Calculations on Co$_{5}$GeB$_{2}$ in I4/mcm with DFT (r2SCAN) yield a formation energy per atom of -0.13 eV/atom.
With r2SCAN+rVV10, we obtain for Ga$_{6}$SnO$_{10}$F$_{2}$ (010) in Cm a semilocal electron affinity χ = E$_{vac}$ − E$_{C}$ of 4.93 eV and an ionization potential (semilocal DFT) of 7.60 eV.
With DFT (r2SCAN), we obtain for NaPd4 in I4/m a V/N of 15.5 Å3/atom.
Calculations on Ba$_{2}$La$_{2}$Bi$_{3}$ in R$\bar{3}$m with r2SCAN+rVV10 yield a V/N of 44.4 Å3/atom.
Calculations on Co$_{2}$ZnGa$_{4}$Ge (11$\bar{1}$) in P2 with DFT (r2SCAN) (remark: on the ZnGa2 side of (11−1), nearest to Co) yield a dissociative adsorption barrier of gas-phase H$_{2}$ (r2SCAN) of 0.12 eV.
Calculations on 3R-CuGaO$_{2}$ with hybrid DFT (HSE06) yield a calculated minimum direct band gap of 3.88 eV and a calculated band gap with SOC of 2.49 eV. As measured, CuGaO2 (R-3m) has a band gap of 2.55 eV (powder, optical absorption). As measured, CuGaO2 (Pna21) has a band gap of 1.47 eV (powder, diffuse reflectance absorption edge).
With an estimate of Ce³⁺'s light (r2SCAN+U ΔSCF and a learned potential's force constants, scaled to measurement), we obtain for Ba$_{2}$Sr$_{3}$Ca(BO$_{3}$)$_{4}$ in P2/m an estimated E$_{em}$ (Ce³⁺, 5d→4f) of 2.45 eV.
Calculations on Ni17CuSn4Te2Se2 in P4mm with DFT (r2SCAN) yield a D$_{calc}$ of 8.86 g/cm3, a ΔE vs. competing phases of 38 meV/atom, a cohesive energy per atom of 4.21 eV/atom and an electronic density of states at the Fermi level N(E$_{F}$) of 0.44 per eV per atom.
Calculations on ZrS in C2/m with DFT (r2SCAN) yield a D$_{calc}$ of 5.18 g/cm3, a ΔE vs. competing phases of 238 meV/atom, a cohesive energy per atom of 5.94 eV/atom and an electronic density of states at the Fermi level N(E$_{F}$) of 0.41 per eV per atom.
Calculations on Ba$_{4}$ZnO$_{5}$ (141) in Imm2 with DFT (r2SCAN) (remark: perhaps lowered by a distortion) yield a surface formation energy of 0.67 J/m².
Calculations on Ge$_{2}$TeSe in R3m with hybrid DFT (HSE06) yield a calculated minimum direct band gap of 1.01 eV and a calculated band gap with SOC of 0.35 eV.
Calculations on Cu$_{3}$ZnGa$_{2}$Si$_{5}$AsP$_{12}$ in I$\bar{4}$ with DFT (r2SCAN) yield a net spin moment of 0.00 μB per atom.
Calculations on Bi2Te3 in C2/m with r2SCAN+rVV10 yield a D$_{calc}$ of 7.67 g/cm3, a ΔE vs. competing phases of 66 meV/atom and a cohesive energy per atom of 2.72 eV/atom. In experiments on Bi2Te3 (R-3m), the cohesive energy is 2.34 eV per atom (heats of formation). In experiments on Bi2Te3 (rhombohedral, R-3m), the density is 7.7 g/cm³ (293 K).
With DFT (r2SCAN), we obtain for YMo$_{3}$O$_{6}$ in P$\bar{1}$ a formation energy per atom of -2.36 eV/atom.
Calculations on Ag$_{2}$Te$_{2}$Se in R$\bar{3}$m with DFT (r2SCAN) yield a DFT-r2SCAN adsorption energy of atomic oxygen of 1.93 eV, a r²SCAN adsorption energy of OH of 0.79 eV and a r²SCAN adsorption energy difference ΔE_O − ΔE_OH of 1.14 eV.
With DFT (r2SCAN), we obtain for CoFeN2 in P-4m2 a formation energy per atom of 0.02 eV/atom.
With DFT (r2SCAN), we obtain for anglesite (PbSO4) in Pnma a V/N of 13.3 Å3/atom.
With r2SCAN+rVV10, we obtain for TeF$_{6}$ (01$\bar{1}$2) in R$\bar{3}$ a surface formation energy of 0.12 J/m².
Calculations on Na$_{2}$Y$_{14}$IrO$_{14}$I$_{19}$ in P$\bar{1}$ with DFT (r2SCAN) yield a net spin moment of 0.00 μB per atom.
Calculations on NdBeSiBN$_{4}$ in P31c with DFT (r2SCAN) yield a D$_{calc}$ of 4.74 g/cm3 and a ΔE vs. competing phases of 50 meV/atom.
With DFT (r2SCAN), we obtain for Mg$_{6}$TiO$_{8}$ (101) in C2 a surface formation energy of 1.85 J/m².
Calculations on TlSi3P2 in C2/m with r2SCAN+rVV10 yield a formation energy per atom of -0.09 eV/atom.
With DFT (r2SCAN), we obtain for MnGaGe in P4/nmm a formation energy per atom of -0.12 eV/atom.
Calculations on Mg$_{3}$Pt$_{17}$Ga$_{4}$ (118) in I4/mmm with DFT (r2SCAN) yield a vacuum work function of 4.86 eV.
Calculations on Zn5Ga10Ge5As4P16 in I-4 with DFT (r2SCAN) yield a formation energy per atom of -0.39 eV/atom.
With DFT (r2SCAN), we obtain for Ga$_{4}$RhN$_{5}$ in P$\bar{4}$m2 a compression modulus of 195 GPa.
With r2SCAN+rVV10, we obtain for Ca$_{2}$TeSe in P$\bar{6}$m2 a V/N of 29.1 Å3/atom.
With DFT (r2SCAN), we obtain for Ru$_{7}$Nb$_{3}$O$_{20}$ in Pmmn a compression modulus of 239 GPa.
Calculations on Sc3FeNiLi3O8 in C222, orthorhombic with r2SCAN+U yield a net spin moment of 0.00 μB per atom.
Calculations on Fe$_{3}$Ga$_{2}$Al in Imma with DFT (r2SCAN) yield a shear modulus μ of 62 GPa and a Young's modulus of 162 GPa.
With r2SCAN+rVV10, we obtain for Ag$_{3}$Al$_{2}$V$_{3}$O$_{12}$ in Ia$\bar{3}$d a calculated energy gap of 2.18 eV.
With DFT (r2SCAN), we obtain for AcInO$_{3}$ in Imma a compression modulus of 149 GPa.